orthorhombic LuYAl₂O₆ [Imm2, No. 44] by r2SCAN+D3(BJ) (remark: doubtful) => hole effective mass mh* harmonically averaged over directions 1.062 m_0
orthorhombic Cs₂S₃ (dicesium trisulfide) [Cmc2₁, No. 36] by PBE => calculated min. direct gap 1.388 eV
rhombohedral GeSb₂O₆ [R3, No. 146] by SevenNet-l3i5 (machine-learned potential) => isotropic shear modulus μ (Hill approximation) 29.37 GPa, Young's modulus E in the Hill approximation 76.28 GPa, elastic modulus C11 93.80 GPa, elastic modulus C12 61.12 GPa, elastic modulus C13 15.85 GPa, elastic modulus C33 202.7 GPa
Ba4Ni5P5 [Cmcm] by PBE => cell parameter a 3.988 Å, b 30.77 Å, cell parameter along the c axis 9.174 Å
monoclinic MgZn₃O₄ [Cm, No. 8], +5.4% shear strain between [010] and [100] by HSE06@PBE => calculated electronic band gap 3.04 eV [experimental value: MgZn3O4 (alloy, P63mc): band gap 3.83 eV (film, optical absorption)]
monoclinic Ag₂GeO₂ [C2/c, No. 15] by PBEsol => hole effective mass mh* harmonically averaged over directions 0.806 m_0
WMo3S5Se3 [Pm], +2% uniaxial strain along [010] by PBE+D3(BJ) => strain energy 4.334 meV atom⁻¹, stress along the uniaxial loading direction (positive for tension) 3.740 GPa
orthorhombic WMo [Cmmm, No. 65], at 6 GPa by LAK (remark: doubtful: it includes the strain energy of another functional's geometry) => enthalpy difference with respect to the CuPt-type structure -455.7 meV atom⁻¹